First-principles data

| Formula | Space group | Case | Method | Remark | Result | experiment |
|---|---|---|---|---|---|---|
| rhombohedral yttrium indium nitride (Y4InN5) | R-3m | - | DFT (PBEsol) | - | Debye temperature (elastic) 558.7 K | - |
| hexagonal intermetallic EuCo6Ga6 | P6/mmm | - | PBE+U | - | maximum atom-resolved spin moment 6.700 μB | - |
| monoclinic copper cadmium zinc oxide (Cu2CdZnO4) | Pm | - | PBE+D3 | - | calculated band-gap energy 0.00 eV | - |
| ice VIII (H2O) | I41/amd | -0.5% equibiaxial strain in (001) | PBE+D3(BJ) | - | total (electronic + ionic) dielectric constant 4.5 | unstrained H2O (ice Ih, P63/mmc): static permittivity = 91.2 (273.15 K) |
| hexagonal intermetallic LiZn7 | P-6m2 | - | MACE-MPA-0 (machine-learned potential) | - | C44 24.51 GPa; Poisson's ratio (Hill) 0.361; isotropic aggregate VP 3.516 km s⁻¹; polycrystalline shear wave velocity 1.638 km s⁻¹; Debye temperature (elastic) 224.2 K | - |
| beta-brass (CuZn) | Pm-3m | - | DFT (PBE) | - | mean atomic volume 13.1 Å3/atom | volume = 12.77 Å³/atom (diffraction) |
| WSSe | - | freestanding sheet | HSE06 hybrid DFT | doubtful | electron affinity (EA) 3.81 eV | - |
| cubic gallium antimonide (GaSb) | Pa-3 | - | SevenNet-0 (machine-learned potential) | - | formation energy -0.05 eV atom⁻¹ | GaSb (F-43m): formation enthalpy = -41.9 kJ/mol |
| trigonal indium gallium aluminum antimonide (InGaAlSb3) | P3m1 | - | DFT-LDA | - | bulk modulus B0 52 GPa | - |
| rhombohedral strontium tungsten oxide (Sr3WO6) | R-3 | - | HSE03 | - | calculated band-gap energy 4.29 eV | - |
| Ge2V2Te5 | P-3m1 | -0.5% biaxial strain in the (0001) plane | rVV10 | - | lattice strain Δd/d0 of the (0001) planes 0.463 % | - |
| hcp Ti | - | +1.6% equibiaxial strain in (0001) | MEAM (force field) | without LO-TO splitting | maximum zone-center phonon frequency (no LO-TO splitting) 255 cm^-1 | - |
| trigonal tin carbide (SnC) | P3m1 | - | DFT (PBEsol) | - | mean atomic volume 15.9 Å3/atom | - |
| YInSe2Cl2 | - | sheet | DFT (PBEsol) | - | harmonic mean of the directional hole effective masses 0.960 m0 | - |
| Re2Se3Te | P3m1 | on the lattice of W2Se3Te | PBE+D3(BJ) | - | average nearest-neighbour interatomic distance 2.555 angstrom; mean distance d_avg of the 6 nearest atoms from the Re site 2.577 angstrom | - |
| orthorhombic intermetallic PdAuSn8 | C222 | - | DFT (PBEsol) | - | mean atomic volume 24.6 Å3/atom | - |